Calculated properties

Q: What does PET-OMat-S (machine-learned potential) give for rhombohedral RuFe3Sn4 (R3, rhombohedral) (remark: without LO-TO splitting)?
A: The maximum zone-center phonon frequency (no LO-TO splitting) is 234 cm-1.

Q: What does DFT (r2SCAN) give for hexagonal Na2ThF6 (P-62m, hexagonal) (remark: without LO-TO splitting)?
A: The maximum zone-center phonon frequency (no LO-TO splitting) is 461 cm-1.

Q: What does SevenNet-l3i5 (machine-learned potential) give for trigonal HfTa3C2N2 (P3m1, trigonal) (remark: without LO-TO splitting)?
A: The maximum zone-center phonon frequency (no LO-TO splitting) is 484 cm-1.

Q: What does PET-OMat-S (machine-learned potential) give for B2 CoTi (Pm-3m, cubic) (remark: without LO-TO splitting)?
A: The maximum zone-center phonon frequency (no LO-TO splitting) is 219 cm-1.

Q: What does DFT (PBEsol) give for epsilon-FeSi (P2_13, cubic) ((111) plane strained biaxially by +2%) (remark: without LO-TO splitting)?
A: The maximum zone-center phonon frequency (no LO-TO splitting) is 474 cm-1.
Measurements on unstrained FeSi (cubic B20, P213) find a highest zone-centre phonon of 454 cm⁻¹ (single crystal, 4 K, far-infrared reflectivity).

Task: estimate the DFT (PBE) result for antifluorite Na2Te (remark: without LO-TO splitting).
Answer: maximum zone-center phonon frequency (no LO-TO splitting) 151 cm-1

Q: What does MACE-MPA-0 (machine-learned potential) give for hexagonal Ga2ZnSnO6 (P-6m2, hexagonal) (remark: without LO-TO splitting)?
A: The maximum zone-center phonon frequency (no LO-TO splitting) is 719 cm-1.

Q: What does PET-MAD-S 1.6+D3(BJ) (machine-learned potential) give for In8Te2Se3S3 (P3m1) (remark: without LO-TO splitting)?
A: The maximum zone-center phonon frequency (no LO-TO splitting) is 266 cm-1.

Q: What does DFT (r2SCAN) give for hexagonal WHfSi2 (P-6m2, hexagonal) (remark: without LO-TO splitting)?
A: The maximum zone-center phonon frequency (no LO-TO splitting) is 403 cm-1.

Task: estimate the PET-OMat-S (machine-learned potential) result for monoclinic Mo3NbO8 (P2/m, monoclinic) (remark: without LO-TO splitting).
Answer: maximum zone-center phonon frequency (no LO-TO splitting) 665 cm-1

Task: estimate the DFT (PBEsol) result for SiO2 (P6522) (+1.5% uniaxial strain along [0001]) (remark: without LO-TO splitting).
Answer: maximum zone-center phonon frequency (no LO-TO splitting) 1234 cm-1
Measurements on unstrained SiO2 (rutile (stishovite), P42/mnm) find a highest zone-centre phonon of 967 cm⁻¹ (Raman scattering).

Q: What does PET-OMAD-S+D3(BJ) (machine-learned potential) give for trigonal Hf2Si3C5 (P3m1, trigonal) (remark: without LO-TO splitting)?
A: The maximum zone-center phonon frequency (no LO-TO splitting) is 894 cm-1.

Task: estimate the DFT (PBE) result for CsCl-type LaZn ((111) plane strained biaxially by -2%) (remark: without LO-TO splitting).
Answer: maximum zone-center phonon frequency (no LO-TO splitting) 126 cm-1

Task: estimate the PET-OMat-S (machine-learned potential) result for TiCrC2 (R-3m) (-1.2% uniaxial strain along [0001]) (remark: without LO-TO splitting).
Answer: maximum zone-center phonon frequency (no LO-TO splitting) 692 cm-1

Q: What does MACE-MPA-0+D3(BJ) (machine-learned potential) give for matlockite-type BiOBr (remark: without LO-TO splitting)?
A: The maximum zone-center phonon frequency (no LO-TO splitting) is 472 cm-1.

Task: estimate the PET-OMAD-S (machine-learned potential) result for monoclinic ZrSi5N8 (Pm, monoclinic) (remark: without LO-TO splitting).
Answer: maximum zone-center phonon frequency (no LO-TO splitting) 1081 cm-1

Task: estimate the PET-MAD-S 1.6 (machine-learned potential) result for HfTa2MoC4 (R3m) (remark: without LO-TO splitting).
Answer: maximum zone-center phonon frequency (no LO-TO splitting) 650 cm-1

Q: What does DFT (PBE) give for hexagonal close-packed Lu (uniaxially strained by -1.5% along [0001]) (remark: without LO-TO splitting)?
A: The maximum zone-center phonon frequency (no LO-TO splitting) is 129 cm-1.

Q: What does PET-OMAD-S (machine-learned potential) give for rhombohedral Sn3Ge3N8 (R-3m, rhombohedral) (remark: without LO-TO splitting)?
A: The maximum zone-center phonon frequency (no LO-TO splitting) is 748 cm-1.

Task: estimate the MEAM (force field) result for rhombohedral Pd4Ni3 (R-3m, rhombohedral) (remark: without LO-TO splitting).
Answer: maximum zone-center phonon frequency (no LO-TO splitting) 266 cm-1

Task: estimate the SevenNet-0 (machine-learned potential) result for tetragonal Ba6ZrSnO2 (P4/mmm, tetragonal) (remark: without LO-TO splitting).
Answer: maximum zone-center phonon frequency (no LO-TO splitting) 234 cm-1

Task: estimate the DFT (r2SCAN) result for cubic Ca2AuAs (Fm-3m, cubic) (remark: without LO-TO splitting).
Answer: maximum zone-center phonon frequency (no LO-TO splitting) 190 cm-1

Task: estimate the PET-MAD-S 1.6 (machine-learned potential) result for tetragonal SrNi2As2 (I4/mmm, tetragonal) ((001) plane strained biaxially by +2%) (remark: without LO-TO splitting).
Answer: maximum zone-center phonon frequency (no LO-TO splitting) 227 cm-1

Task: estimate the DFT (PBEsol) result for trigonal In2GaP3 (P3m1, trigonal) (remark: without LO-TO splitting).
Answer: maximum zone-center phonon frequency (no LO-TO splitting) 357 cm-1

Q: What does bond-order (force field) give for GaAs ((110) plane strained biaxially by +1.5%, remaining dimensions unchanged) (remark: without LO-TO splitting)?
A: The maximum zone-center phonon frequency (no LO-TO splitting) is 296 cm-1.
In experiments on unstrained GaAs (F-43m), the highest zone-centre phonon is 267.5 cm⁻¹ (zone-centre TO phonon).

Task: estimate the PET-OMat-S (machine-learned potential) result for AlAgTe2 (P-421m) (remark: without LO-TO splitting).
Answer: maximum zone-center phonon frequency (no LO-TO splitting) 279 cm-1

Q: What does MACE-MPA-0 (machine-learned potential) give for Sn4SeSTe2 (P2/m) (remark: without LO-TO splitting)?
A: The maximum zone-center phonon frequency (no LO-TO splitting) is 142 cm-1.

Q: What does PET-OMat-S (machine-learned potential) give for hexagonal Pt6GeSi2 (P-6, hexagonal) (remark: without LO-TO splitting)?
A: The maximum zone-center phonon frequency (no LO-TO splitting) is 354 cm-1.

Task: estimate the PET-OMat-S (machine-learned potential) result for tetragonal CdCuO2 (P-4m2, tetragonal) (remark: without LO-TO splitting).
Answer: maximum zone-center phonon frequency (no LO-TO splitting) 517 cm-1

Task: estimate the DFT (PBE) result for A-La2O3 (uniaxially strained by +1% along [0001]) (remark: without LO-TO splitting).
Answer: maximum zone-center phonon frequency (no LO-TO splitting) 424 cm-1
Experimentally, unstrained La2O3 (P-3m1) has a highest zone-centre phonon of 408 cm⁻¹ (single crystal, Raman spectroscopy).

Q: What does rVV10 give for α-SnO (P4/nmm) (-2% biaxial strain in the (001) plane) (remark: without LO-TO splitting)?
A: The maximum zone-center phonon frequency (no LO-TO splitting) is 463 cm-1.

Task: estimate the PET-OMat-S (machine-learned potential) result for trigonal Hf3TiNb2N6 (P-3m1, trigonal) (remark: without LO-TO splitting).
Answer: maximum zone-center phonon frequency (no LO-TO splitting) 548 cm-1